Task: estimate the MS2 result for Ti$_2$SnC MAX phase.
Answer: lattice parameter a 3.162 angstrom and lattice constant c 13.732 angstrom
In the lab, it shows a = 3.163, c = 13.679 Å (211 MAX phase).

Q: What does r2SCANh give for AuGa2 (space group Fm-3m)?
A: The bulk modulus B$_0$ is 89 GPa.

Q: What does HSE06 give for Li$_2$In$_2$GeS$_6$ (space group Cc, #9) (using the r²SCAN-relaxed structure)?
A: The calculated E$_g$ (direct) is 3.13 eV.
When it is measured, the optical gap is 3.45 eV (at an unstated temperature).

Task: estimate the rVV10 result for FeB-type ThSi.
Answer: lattice parameter a 8.008 angstrom, lattice constant b 4.173 angstrom and lattice constant c 5.952 angstrom
As measured, it has a = 7.88, b = 4.15, c = 5.89 Å (diffraction, on the paper's own axes).

Task: estimate the LDA result for Tl$_3$CuNb$_2$Se$_{12}$ (space group P2$_1$/c, #14).
Answer: volume 24.5 Å^3/atom
Measurements on it find a volume of 26.09 Å³/atom (175 K, diffraction).

Q: What does revTPSS give for PbFCl-type SrClF?
A: The bulk modulus B$_0$ is 51 GPa.
Experimentally, it has a bulk modulus of 53.7 GPa.

Task: estimate the optB86b-vdW result for wurtzite CdS (space group P63mc).
Answer: bulk modulus B$_0$ 58 GPa
When it is measured, the bulk modulus is 59 GPa (hexagonal, polycrystal, 293 K).

Q: What does PBE+D3 give for Aurivillius-phase SrBi$_2$Nb$_2$O$_9$ (space group Cmc2$_1$, #36) (remark: the highest of several in any direction)?
A: The wavenumber of the LO mode at the zone centre is 861 cm-1.

Task: estimate the PBEsol result for LiH (space group Fm-3m).
Answer: sound velocity, longitudinal 10.8 km s⁻¹, transverse sound velocity 7.31 km s⁻¹ and Debye temperature (Θ$_D$) 1192 K
In the lab, it shows a longitudinal speed of sound of 10.67 km/s (polycrystal, 298 K, 6Li isotope, ultrasound), a transverse speed of sound of 6.75 km/s (polycrystal, 298 K, 7Li isotope, ultrasound) and a Debye temperature of 1135 K (from elastic constants, from ultrasonic elastic constants).

Task: estimate the HSE06+D3 result for K$_2$ZnSn$_2$Se$_6$ (space group P4/ncc, #130).
Answer: calculated E$_g$ (direct) 2.60 eV

Q: What does G₀W₀@PBE give for K$_3$B$_6$O$_{10}$Br (space group R3m, #160) (using the r²SCAN-relaxed structure)?
A: The calculated band gap is 8.33 eV.

Task: estimate the optB88-vdW result for rutile-type MgH$_2$.
Answer: volume 10.1 Å^3/atom
Measurements on it find a volume of 10.27 Å³/atom (diffraction).